Benchmark for C12H14CoN4O6 (P-1)

### Volume
| source | value | notes |
|---|---|---|
| r2SCAN+rVV10 | 9.13 Å³/atom | calculated |
| measured | 9.93 Å³/atom | 273 K, diffraction |
| measured | 9.91 Å³/atom | 298 K, diffraction |